Hf2PdAl3 [R-3m] by OFR2 -> average volume per atom 16.6 A^3/atom
YAu2Mg2 [I4/mmm] by DFT (r2SCAN) -> average volume per atom 21.3 A^3/atom
tetragonal rutile vanadium dioxide, at p = 4.5 GPa by MACE-MPA-0 (machine-learned potential) -> average volume per atom 10.1 A^3/atom [expt.: VO2 (P42/mnm) at ambient pressure: volume = 9.77 Å³/atom (diffraction)]
V2FePd5 [I4/mmm] by DFT (PBEsol) -> average volume per atom 13.8 A^3/atom
Fe2Pt2Al [C2/m] by MACE-MPA-0 (machine-learned potential) -> average volume per atom 14.0 A^3/atom
TiNbZn6 [P4/mmm] by hybrid DFT (HSE06) -> average volume per atom 15.1 A^3/atom
ordered Ge0.9Si0.1 [I-4] by GFN1-xTB (tight binding) -> average volume per atom 24.1 A^3/atom
NaAlP2Se6 [C2] by r²SCAN+D3(BJ) -> average volume per atom 24.1 A^3/atom
In4NAs3 [Amm2] by SevenNet-0 (machine-learned potential) -> average volume per atom 26.2 A^3/atom
TiAg2In [P2/m] by hybrid DFT (HSE06) -> average volume per atom 18.6 A^3/atom
CaNb2O6 (calcium metaniobate) [C2/m] by vdW-DF -> average volume per atom 14.5 A^3/atom [expt.: CaNb2O6 (Pbcn): volume = 12.41 Å³/atom (diffraction)]
CoPdAgIn [Pmmm] by hybrid DFT (HSE06) -> average volume per atom 16.5 A^3/atom
YPd2Al3 [P6/mmm], (10-10) biaxial strain, ε = +1.5% by r²SCAN+SOC -> average volume per atom 17.8 A^3/atom
ordered Li0.5Na0.5AgSe [P-3m1] by hybrid DFT (HSE06) -> average volume per atom 20.9 A^3/atom
Al3GaC2O2 [Fmm2], +0.8% uniaxial strain along [010] by SCAN+rVV10 -> average volume per atom 11.4 A^3/atom
ZrCuGaAl [Pmmm] by DFT (r2SCAN) -> average volume per atom 16.1 A^3/atom